DFT results

Task: estimate the HSE06 result for orthorhombic MgCd2Se3 (Imm2, no. 44).
Answer: calculated direct gap E_g^dir 2.12 eV and calculated band gap in the presence of spin-orbit coupling 2.00 eV

Task: estimate the r2SCAN result for kusachiite (copper bismuth oxide).
Answer: calculated direct gap E_g^dir 1.42 eV and calculated band gap in the presence of spin-orbit coupling 1.28 eV
In experiments on it, the band gap is 1.72 eV (JCPDS 84-1969 phase, powder, UV-vis diffuse reflectance).

Task: estimate the HSE06 result for rhombohedral PbBi6Te10 (R-3m, no. 166).
Answer: calculated direct gap E_g^dir 0.85 eV and calculated band gap in the presence of spin-orbit coupling 0.09 eV

Task: estimate the HSE06 result for monoclinic C6H5N3 (P21/c, no. 14).
Answer: calculated direct gap E_g^dir 4.71 eV

Task: estimate the HSE06 result for triclinic Fe4Ti2O9 (P1, no. 1).
Answer: calculated direct gap E_g^dir 1.16 eV

Q: What does HSE06 give for monoclinic GeSiON2 (Cm, no. 8)?
A: The calculated direct gap E_g^dir is 5.26 eV and the calculated band gap in the presence of spin-orbit coupling is 5.26 eV.

Task: estimate the HSE06 result for rhombohedral magnesium cyanamide (R-3m, no. 166).
Answer: calculated direct gap E_g^dir 5.90 eV

Q: What does HSE06 give for BaSb2O6 (P-31m)?
A: The calculated direct gap E_g^dir is 4.94 eV and the calculated band gap in the presence of spin-orbit coupling is 4.83 eV.

Task: estimate the HSE06 result for orthorhombic InGaSeS2 (Cmc21, no. 36).
Answer: calculated direct gap E_g^dir 2.54 eV and calculated band gap in the presence of spin-orbit coupling 2.37 eV

Q: What does HSE06 give for AlSiO3 (P-31m)?
A: The calculated direct gap E_g^dir is 7.25 eV.

Task: estimate the HSE06 result for YRuO3 (Pnma).
Answer: calculated direct gap E_g^dir 1.83 eV
Measurements on it find a band gap of 0.07 eV (temperature dependence of resistivity).

Task: estimate the HSE06 result for monoclinic strontium hydroxyfluoride (P21/m, no. 11).
Answer: calculated direct gap E_g^dir 6.13 eV

Task: estimate the HSE06 result for orthorhombic Co2Sc2O3Se2 (Immm, no. 71).
Answer: calculated direct gap E_g^dir 1.28 eV

Task: estimate the HSE06 result for trigonal Ba6N3Br2Cl (P-3m1, no. 164).
Answer: calculated direct gap E_g^dir 1.91 eV

Q: What does HSE06 give for tetragonal MgIn2SnN4 (I-42m, no. 121)?
A: The calculated direct gap E_g^dir is 1.31 eV and the calculated band gap in the presence of spin-orbit coupling is 1.30 eV.

Task: estimate the HSE06 result for ScIn3S6 (I41/amd).
Answer: calculated direct gap E_g^dir 1.90 eV

Q: What does HSE06 give for monoclinic Rb2CeO3 (C2/m, no. 12)?
A: The calculated direct gap E_g^dir is 4.16 eV, the calculated density is 5.22 g/cm³ and the decomposition energy (negative if stable) is -51 meV atom⁻¹.
As measured, Rb2CeO3 (high-temperature, α-NaFeO2 type, R-3m) has a density of 4.94 g/cm³ (powder).

Task: estimate the HSE06 result for rock-salt barium telluride.
Answer: calculated direct gap E_g^dir 2.75 eV and calculated band gap in the presence of spin-orbit coupling 2.05 eV

Task: estimate the r2SCAN+rVV10 result for monoclinic CdIn4Sb4S (Cm, no. 8).
Answer: calculated direct gap E_g^dir 0.20 eV

Q: What does HSE06 give for triclinic Ca2TiSnGe2O10 (P-1, no. 2)?
A: The calculated direct gap E_g^dir is 5.06 eV.

Q: What does HSE06 give for rhombohedral GeP2S6 (R3, no. 146)?
A: The calculated direct gap E_g^dir is 1.97 eV.

Q: What does HSE06 give for ABW-type LiZnPO4·H2O?
A: The calculated direct gap E_g^dir is 6.31 eV.

Task: estimate the HSE06 result for tetragonal Al2SbAs (P-4m2, no. 115).
Answer: calculated direct gap E_g^dir 1.33 eV and calculated band gap in the presence of spin-orbit coupling 1.14 eV

Q: What does HSE06 give for monoclinic CuScSe2 (C2/m, no. 12)?
A: The calculated direct gap E_g^dir is 1.56 eV and the calculated band gap in the presence of spin-orbit coupling is 1.38 eV.

Task: estimate the HSE06 result for tetragonal strontium yttrium tantalate (I4/m, no. 87).
Answer: calculated direct gap E_g^dir 5.51 eV
In the lab, Sr2YTaO6 (P21/c) shows a band gap of 4.7 eV (powder, diffuse reflectance).

Q: What does HSE06 give for rhombohedral NaInSe2 (R-3m, no. 166)?
A: The calculated direct gap E_g^dir is 2.11 eV.

Task: estimate the r2SCAN result for chalcopyrite CuBSe2.
Answer: calculated direct gap E_g^dir 1.71 eV

Q: What does HSE06 give for orthorhombic SrICl (Pnma, no. 62)?
A: The calculated direct gap E_g^dir is 5.47 eV and the calculated band gap in the presence of spin-orbit coupling is 5.20 eV.

Task: estimate the HSE06 result for hexagonal potassium disulfide (P-62m, no. 189).
Answer: calculated direct gap E_g^dir 2.95 eV

Q: What does HSE06 give for triclinic LiC3H2N7·H2O (P-1, no. 2)?
A: The calculated direct gap E_g^dir is 5.75 eV.

Task: estimate the HSE06 result for tetragonal Al2SiSe (I-42d, no. 122).
Answer: calculated direct gap E_g^dir 1.95 eV

Task: estimate the HSE06 result for tetragonal Na3AuO2 (P42/mnm, no. 136).
Answer: calculated direct gap E_g^dir 3.00 eV